First-principles data

Within r2SCAN, B19 WIr [Pmma, No. 51] is found to have an average volume per atom of 15.0 Å³ per atom. In the lab, it shows a volume of 14.78 Å³/atom (diffraction). Within MACE-MPA-0 (machine-learned potential), Cu2AlGaO4 [P-6m2] (2 + 2 superlattice) is found to have an average volume per atom of 10.9 Å³ per atom.